Simulation summary

formula  space group  case  functional  remark  result  experiment
rhombohedral SiC  R-3m  -  PET-OMat-S (machine-learned potential)  -  Hill-averaged shear modulus GH 191.9 GPa; modulus of elasticity (Hill average) 420.4 GPa; stiffness matrix element C11 495.1 GPa; stiffness matrix element C12 98.72 GPa; stiffness matrix element C13 -80.68 GPa; stiffness matrix element C33 694.7 GPa  SiC (phase not stated): Young's modulus = 450 GPa (approximate); SiC (α, P63mc): shear modulus = 191 GPa (ceramic, extrapolated to zero porosity)
hexagonal CdTe  P6422  -  LDA  -  computed lowest direct bandgap 0.292 eV  CdTe (F-43m): band gap = 1.47 eV (direct)
tetragonal MoGeSi  I4mm  -1.5% uniaxial deformation along [001]  MACE-MPA-0 (machine-learned potential)  -  atomic volume 14.3 Å3/atom  -
delafossite CuInO2  R-3m  -  PBEsol+D3  -  lowest zone-centre optic mode frequency (negative when imaginary) 114.2 1/cm  -
tetragonal AlZr2NbO8  I-4  -2% uniaxial deformation along [001]  r2SCAN  -  mean strain normal to the load axis 0.397 %  -
WRu3  Pm-3m  -  PBEsol  -  mass per unit volume 14.53 g/cc; mean nearest-neighbor separation 2.700 Å; lattice parameter a 3.818 Å; W-site bond length averaged over the 12 nearest neighbours 2.700 Å  -
monoclinic AuAg7InSn  Pm  -  PBEsol  -  N(E) within ~0.2 eV of EF 0.308 states/eV per atom  -
monoclinic CoNi3Ge2Si2  Pm  -  PET-OMat-S (machine-learned potential)  -  B0 157 GPa  -
trigonal In3GaTe2Se2  P3m1  -1.6% equibiaxial strain in (0001)  PBE+D3(BJ)  -  atomic volume 30.1 Å3/atom  -
tetragonal Ba2SnTiO6  P4/mmm  +2% uniaxial deformation along [100]  rigid-ion Morse (force field)  -  E_strain 2.790 meV per atom; σ_uniaxial (tensile > 0) 3.259 GPa  -
rhombohedral InSbSe2Te  R3m  -  PET-OMAD-S+D3(BJ) (machine-learned potential)  -  Hill-averaged shear modulus GH 17.05 GPa; modulus of elasticity (Hill average) 46.00 GPa; stiffness matrix element C11 79.81 GPa; stiffness matrix element C12 38.47 GPa; stiffness matrix element C13 41.08 GPa; stiffness matrix element C33 59.75 GPa  -
rhombohedral CoNiSi4  R-3m  -  GFN1-xTB (tight binding)  -  atomic volume 14.2 Å3/atom  -
Cs4P3Br3  Cm  -  PBE  -  atomic volume 53.0 Å3/atom  -
monoclinic Sc4InAl3N8  C2/m  -0.5% uniaxial deformation along [100]  PBE  -  atomic volume 10.6 Å3/atom  -
monoclinic Cd4SiS6  Cc  +1.8% shear deformation between [010] and [100]  PBE  -  directional harmonic mean hole mass ⟨1/mh*⟩⁻¹ 1.045 m_0  -
tetragonal NaScHf2O6  I-42m  under 4 GPa  PBE  -  directional harmonic mean hole mass ⟨1/mh*⟩⁻¹ 1.232 m_0  -
monoclinic Ga2AlPAs2  C2  -  PBE+D3(BJ)  doubtful: it includes the strain energy of another functional's geometry  ΔHf -0.37 eV per atom  -
rhombohedral SrHfO3  R3m  -  PBEsol  -  computed lowest direct bandgap 4.185 eV  SrHfO3 (Pnma): band gap = 6.1 eV (film, spectroscopic ellipsometry)
tetragonal NaGaTe2  I4/mcm  -  PET-OMat-S+D3(BJ) (machine-learned potential)  -  ΔHf -0.60 eV per atom  -
NaCdSb  Pnma  +1.6% biaxial strain in the (001) plane, other dimensions held  PBEsol  -  E_strain 2.230 meV per atom; average in-plane stress (tensile positive) 1.059 GPa  -
tetragonal ScCu2InS4  I-4  +0.75% equibiaxial strain in (100)  PBEsol  -  lattice parameter c 11.19 Å; mass per unit volume 4.174 g/cc; mean nearest-neighbor separation 2.336 Å; min. S–1NN distance 2.293 Å; longest S–X distance (X = first-shell neighbor) 2.476 Å; strain perpendicular to the (100) plane -1.159 %  -
hexagonal Pd6GeSi2  P-6  +3% equibiaxial strain in (0001)  PBE+D2  doubtful: the k-mesh, or the interpolation on it, may be too coarse  N(E) within ~0.2 eV of EF 0.227 states/eV per atom  -
MgSn5O6  -  two-dimensional (2D) nanosheet  HSE06@PBE  -  computed lowest direct bandgap 3.685 eV  -
Cd3ZnS2Se2  Pm  -2.4% biaxial strain in the (001) plane  HSE06@PBE  -  computed lowest direct bandgap 1.754 eV  -